formula	symmetry	method	mean atomic volume [Å³ per atom]	experiment
Ba2NbSnO6	P4/mmm	SevenNet-0 (machine-learned potential)	14.8	-
GeTiO4	Cmmm	rigid-ion Morse (force field)	9.9	-
InGaO3	R-3	PBEsol	11.4	InGaO3 (P63/mmc): volume 11.42 Å³/atom (diffraction)
Hf3WO8	Amm2	PBE	11.0	-